Computed values

LaNiPt [P-6m2]
functional: r²SCAN + spin-orbit coupling
magnetocrystalline anisotropy K: -2.40 MJ/m³
magnetic anisotropy ΔE: -0.95 meV per magnetic atom

AuCsI$_4$ [C2/c]
functional: r²SCAN+rVV10
magnitude of the Au quadrupole coupling constant: 146 MHz
max. NQR freq. (Au): 74.3 MHz

gamma-TaON, $\mathrm{O_{i}}$
functional: DD-RSH-CAM
(+2/0) CTL above the VBM: 2.03 eV
(+2/0) CTL below the CBM: 1.83 eV
(0/−2) CTL above the VBM: 3.51 eV
(0/−2) CTL below the CBM: 0.35 eV

lanthanum indate (010) (orthorhombic perovskite type) with a cobalt (0001) overlayer
functional: r²SCAN+rVV10 with HSE06 band edges
remark: the interface didn't stay intact
n-type Schottky barrier height: 1.46 eV

Mn$_3$Mo$_2$Si [R-3m]
functional: r²SCAN + spin-orbit coupling
magnetocrystalline anisotropy K: 0.40 MJ/m³
magnetic anisotropy ΔE: 0.066 meV per magnetic atom

OsCs$_4$O$_6$ [R-3c], 189Os Mössbauer spectrum
functional: r2SCAN meta-GGA
electric quadrupole interaction parameter eQV_zz for osmium: -1.50 mm/s
V$_{zz}$(Os): -2.10 ×10²¹ V/m²
EFG asymmetry parameter η at the Os site: 0.00

CsTeF6 [R-3m]
functional: r2SCAN meta-GGA
net spin moment: 0.00 μB per atom

In0.5625Al0.4375P/GaAs0.5625P0.4375 on GaAs(110)
functional: HSE06 + spin-orbit coupling
conduction band discontinuity ΔE$_c$ (positive if higher in the second layer): -0.050 eV

Ir$_5$TiMg$_2$B$_2$ [P4/mbm], holes
functional: r²SCAN + spin-orbit coupling
remark: The undoped crystal's own electrons and holes change the coefficient by 10 μV/K or more up to 10²¹ per cm³ at 300 K, up to 10²¹ at 600 K and up to 10²¹ at 900 K, and the second set's often at heavier doping and lower temperature too. Those values hang on the overlap, and on giving electrons and holes the same relaxation time. r2SCAN can close a real gap
Seebeck coefficient α for a doping density of 1e+18/cm³ at 300 K: 7 μV K⁻¹
Seebeck coefficient α for a doping density of 1e+19/cm³ at 300 K: 7 μV K⁻¹
Seebeck coefficient α for a doping density of 1e+20/cm³ at 300 K: 7 μV K⁻¹
Seebeck coefficient α for a doping density of 1e+21/cm³ at 300 K: 6 μV K⁻¹

BaZn2(PO4)2 [P21/c], Ba on Zn's site, site 4e at 0.43 0.07 0.71, in the growth that favours it most
functional: r²SCAN with HSE06 band edges
formation energy (E$_F$ = E$_g$/2): 1.62 eV

ScBiBa$_2$O$_6$ [Fm-3m], at a temperature of 300 K
functional: r2SCAN meta-GGA
upper cut-off frequency enclosing 50% of the integrated spectral thermal conductivity κ(ω): 92 cm⁻¹
upper cut-off frequency enclosing 90% of the integrated spectral thermal conductivity κ(ω): 279 cm⁻¹

IrBa$_2$S [P2$_1$/m], 193Ir Mössbauer spectrum
functional: r²SCAN+rVV10
Mössbauer quadrupole splitting of iridium: 0.71 mm/s
V$_{zz}$(Ir): 4.06 ×10²¹ V/m²
EFG asymmetry parameter η at the Ir site: 0.90

Ra2CaOsO6 [Fm-3m], 189Os Mössbauer spectrum
functional: r2SCAN meta-GGA
electric quadrupole interaction parameter eQV_zz for osmium: -8.49 mm/s
V$_{zz}$(Os): -11.9 ×10²¹ V/m²
EFG asymmetry parameter η at the Os site: 0.00

WAg$_2$O$_4$ [Pnn2], based on the r2SCAN crystal structure
functional: G0W0 from HSE06
calculated smallest valence-to-conduction band separation at the same k-point: 3.75 eV
measured: optical gap = 3.22 eV (at an unstated temperature, on a commercial sample)

TaNi$_2$ (110) (I4/mmm) covered by scandium dodecaboride (111) (Fm-3m)
functional: r²SCAN+rVV10
remark: the work of separation and contact potential missed their lab checks
work of separation (WoS): 5.31 J m-2
contact potential difference Φ(film) − Φ(substrate): 0.82 eV

Sc$_2$KF$_7$ [Cmmm], $\mathrm{Hf_{Sc}}$, optimal growth conditions for forming the defect
functional: r²SCAN with HSE06 band edges
remark: further charges may be stable
formation energy (E$_F$ = E$_g$/2): -2.39 eV